Computed values

When monoclinic AgCNS [No. 15] (16 GPa) is calculated with LDA, the V/N is 12 Å^3/atom. Experiment gives AgCNS (C2/c) at ambient pressure a volume of 17.71 Å³/atom (diffraction).

When trigonal Al6P5Sb [No. 156] is calculated with PBEsol, the E_f is -0.5 eV/atom.

When monoclinic Pd2Te2IBr3 [No. 6] is calculated with rVV10 (remark: doubtful: the cell and its end members may not have kept one structure), the PdTeI2–PdTeBr2 mixing energy (P21/m endmembers as reference) is 4.962 meV per atom.

When NaCuHgGeSSe3 [P1] is calculated with SevenNet-0 (machine-learned potential) (remark: without LO-TO splitting), the highest-frequency Γ mode without LO–TO splitting is 335 1/cm.

When Sn3Si7 [I-4m2] is calculated with LDA, the density of states within about 0.2 eV of the Fermi energy is 0.145 states/eV per atom.

We ran PBEsol on ThSi2-type yttrium disilicide [No. 141] (+1.5% (110) biaxial strain) (remark: without LO-TO splitting) and found that its highest-frequency Γ mode without LO–TO splitting is 427 1/cm.

When monoclinic Y4Hf3ZrAs4 [No. 12] is calculated with MS-PBEl (remark: doubtful: it includes the strain energy of another functional's geometry), the E_f is -1.0 eV/atom.

When cubic V3Hg [No. 223] is calculated with SevenNet-0 (machine-learned potential), the minimum optical phonon frequency ω_min at the Γ point (imaginary modes negative) is 54.11 1/cm.

We ran SOGGA on NaLu2NbO6 [R3] and found that its average high-frequency dielectric constant is 4.313, its mean long-wavelength refractive index is 2.077 and its signed birefringence (nε − nω) is -0.058.

When tetragonal Ta3ZrW2 [No. 123] (ε = +3% along [001], all other strain components zero) is calculated with PET-OMAD-S (machine-learned potential), the ΔE vs. the undeformed cell is 11.35 meV per atom and the applied uniaxial stress (σ > 0 for tension) is 6.663 GPa.

When tetragonal MoZn2Al [No. 123] (strained +4.5% in shear between [100] and [001]) is calculated with PBEsol, the density of states within about 0.2 eV of the Fermi energy is 0.651 states/eV per atom, the mean carrier speed at the Fermi energy is 3.337 10⁵ m/s, the ΔE vs. the undeformed cell is 9.461 meV per atom and the shear stress τ is 4.751 GPa.

When trigonal TlMgInCl6 [No. 149] is calculated with PBEsol, the V/N is 29 Å^3/atom.